First-principles data

Task: estimate the DFT (PBE) result for the Si_Ga defect in In2GaAlN4 in I-4, tetragonal (1 of 4 replaced).
Answer: a-axis length 4.783 angstrom, cell parameter along the c axis 9.294 angstrom, average distance from the impurity site to the 4 nearest atoms 1.796 angstrom and relative change in volume per atom -0.794 %

Q: What does DFT (PBEsol) give for an atomically thin sheet of Bi2Sb2SeTe5?
A: The CBM depth below vacuum is 4.52 eV.

Task: estimate the DFT (PBEsol) result for ordered Hf0.5Ti0.5O2(100) in C2, monoclinic (7.3 Å slab).
Answer: specific surface energy 1.03 J/m²

Q: What does DFT (PBE) give for a (001) film of NiSi (about 8 Å thick)?
A: The calculated band-gap energy is 0.00 eV.

In experiments on KLaPdO3 (C2/m), the volume is 15.97 Å³/atom (294 K, diffraction).
Q: What does DFT (PBE) give for KLaPdO3 in C2/m, monoclinic?
A: The atomic volume is 16.6 A^3/atom.

In experiments on RbNiCl3 (P63/mmc), the ordered moment is 1.6 μB (for Ni, extrapolated to 0 K).
Task: estimate the LDA (VWN)+U result for hexagonal perovskite RbNiCl3 (remark: not the ground state).
Answer: highest spin magnetic moment among all atomic sites 1.615 Bohr magnetons

Task: estimate the DFT (PBE) result for CdSnAsP in I2_12_12_1, orthorhombic.
Answer: atomic volume 27.7 A^3/atom

Task: estimate the DFT (PBE) result for Ga2Al2SbAs3 in R3m, rhombohedral (remark: doubtful: the cell is unstable against strain in DFT).
Answer: bulk modulus 55 GPa